First-principles data

Formula, Symmetry, Case, Theory, Remark, Result, experimental value
Al₇SnSe₆S₂, "Cm, monoclinic", middle one of the dopant pairs, LDA, doubtful: it includes the strain energy of another functional's geometry, energy change ΔE on forming the pair from isolated defects -0.163 eV, -
L12 lanthanum tristannide, "Pm-3m, cubic", "neutral vacant tin site, La-rich limit, 32-atom supercell", MACE-MPA-0 (machine-learned potential), -, E_form -0.03 eV, -
rock-salt niobium carbide(001) surface, -, film thickness 4.4 Å, GGA-PBEsol, -, work function φ 3.46 eV, NbC (Fm-3m): work function = 4.02 eV (298 K)
rutile TiO2, P42/mnm, -, GGA-PBEsol, -, ΔHf -3.14 eV per atom, "formation enthalpy = -943.9 kJ/mol (298 K, CODATA review of thermochemical data)"
NbMoPt₄Si₆, "Pm, monoclinic", "palladium-for-platinum substitution (site 3 of 4), sublattice concentration 1/8", SCAN, -, electronic density of states near the Fermi level (within about 0.4 eV) 0.206 states/eV per atom, -
HfRu₂IrO₈, "Immm, orthorhombic", "nitrogen-for-oxygen substitution (next to 1 Hf and 2 Ru), sublattice concentration 1/16", GGA-PBE, -, electronic density of states near the Fermi level (within about 0.4 eV) 0.543 states/eV per atom, -
SnO₂ (tin dioxide), "P-3m1, trigonal", "two-dimensional structure, 2L", PBE+D3(BJ), -, "calculated direct gap Eg,dir 2.534 eV", "bulk SnO2 (rutile, P42/mnm): band gap = 3.7 eV (0 K)"
B1 scandium monosulfide(110) surface, -, film thickness 9.1 Å, GGA-PBEsol, -, work function φ 3.11 eV, -
Cr₅P₄I₄, "P3m1, trigonal", -, LDA, -, electronic density of states near the Fermi level (within about 0.4 eV) 0.333 states/eV per atom; spin polarization ratio near the Fermi energy 41.40 %; highest spin magnetic moment among all atomic sites 3.049 μ_B, -
MgSnO₂, "P2₁/m, monoclinic", "neutral vacant magnesium site (4-fold site), 32 atoms/cell", PBE+D3(BJ), -, mean outward displacement of first-shell atoms from the defect site 0.142 Å; max. displacement of host atoms 0.513 Å, -
YTlBr₄, "Cmmm, orthorhombic", -, GGA-PBEsol, -, "calculated direct gap Eg,dir 2.763 eV", -
pyrite-type gold diantimonide, -, -, GGA-PBE, -, electronic density of states near the Fermi level (within about 0.4 eV) 0.442 states/eV per atom, -
bcc Fe, Im-3m, "(110) surface, 17.7 Å film", LDA, -, electronic density of states near the Fermi level (within about 0.2 eV) 1.052 states/eV per atom; spin polarization ratio near the Fermi energy 29.04 %; highest spin magnetic moment among all atomic sites 2.493 μ_B, -
Mg₂AsCl, "R3m, rhombohedral", -, GGA-PBEsol, -, cell volume per atom 25.9 Å3/atom, -
Sc₂InAlO₆, "R3, rhombohedral", "cerium-for-scandium substitution (site 1 of 2), sublattice concentration 1/8", GGA-PBEsol, -, cell parameter a 5.309 Å; c-axis lattice parameter 13.88 Å; ⟨d⟩ from the doped site to its 6 NNs 2.304 Å; change in average atomic volume 2.833 %, -
Cd₄SSeTe₂, "P3m1, trigonal", "neutral vacant selenium site, 32 atoms/cell", GGA-PBE, -, mean outward displacement of first-shell atoms from the defect site -0.056 Å; max. displacement of host atoms 0.952 Å, -
chalcopyrite copper indium diselenide, -, "gallium-for-indium substitution, sublattice concentration 1/8", PET-MAD-S 1.6 (machine-learned potential), -, substitution energy -0.03 eV, -
β-gallium(II) sulfide, -, "tin-for-gallium substitution, +1% biaxial strain in the (0001) plane, 1/16 doping", PBE+D3, doubtful: it includes the strain energy of another functional's geometry, substitution energy 1.93 eV, -
CsKTl₂F₆, "F-43m, cubic", -, GGA-PBE, doubtful: the cell and its end members may not have kept one structure, energy relative to the composition-weighted average of CsTlF₃ and KTlF₃ in their Fm-3m forms 1.408 meV per atom, -
WS₂ (tungsten disulfide), "P6₃/mmc, hexagonal", "two-dimensional structure, 3L", r²SCAN+rVV10, -, calculated band gap 1.24 eV, "WS2 (2H, P63/mmc): optical gap = 1.99 eV (monolayer, film, photoluminescence)"
CuGaPCl, R3m, "(11-20) surface, 5.8 Å film", revPBE+D3(BJ), -, calculated band gap 1.18 eV, -
LaCoSi, "P4/nmm, tetragonal", -, GGA-PBE, -, cell parameter a 4.045 Å; c-axis lattice parameter 7.363 Å; D_calc 6.229 g/cm^3; mean distance to the closest neighbouring atom 2.569 Å; shortest interatomic distance 2.332 Å, "a = 4.069, c = 7.18 Å (PbFCl type)"
Hf₃TiO₈, "Immm, orthorhombic", -, MACE-MPA-0 (machine-learned potential), -, ΔHf -3.56 eV per atom, -
Fe2Ni, I4/mmm, -, HSE06, -, highest spin magnetic moment among all atomic sites 3.151 μ_B, -
MgZn₂Si₃N₆, "P31m, trigonal", -, r²SCAN+D3(BJ)-ATM, -, ΔHf -0.80 eV per atom, -
Li₃Sb (lithium antimonide), "Fm-3m, cubic", "(110) surface plane, film thickness 9.2 Å", HSE06@PBE, -, "calculated direct gap Eg,dir 1.399 eV", "Li3Sb (Fm-3m): smallest direct gap = 3.1 eV (film, optical)"
MgCdZn₂S₄(11-20) surface, "P3m1, trigonal", film thickness 5.9 Å, GGA-PBEsol, -, γ_surf 0.48 J m-2, -
CoPt₃Cu₂, "P3m1, trigonal", -, GGA-PBEsol, -, cell parameter a 2.681 Å; c-axis lattice parameter 12.84 Å, -
GaAl₃B₂N₆, "Cm, monoclinic", "neutral native aluminum interstitial, 36 atoms/cell", LDA, "doubtful: the moment doesn't fit the electron count, so bands are partly filled on this k-mesh", total magnetic moment per cell 0.870 μ_B; highest spin magnetic moment among all atomic sites 0.233 μ_B, -
GeSi₄C₅, "I-4, tetragonal", "antimony-for-germanium substitution, sublattice concentration 1/4", PET-OMAD-S (machine-learned potential), -, substitution energy 1.91 eV, -
B₂NP, "Cm, monoclinic", -, GGA-PBEsol, -, ΔHf -0.43 eV per atom, -
Mg₂STe, "P3m1, trigonal", -, HSE06, -, calculated band gap 2.38 eV, -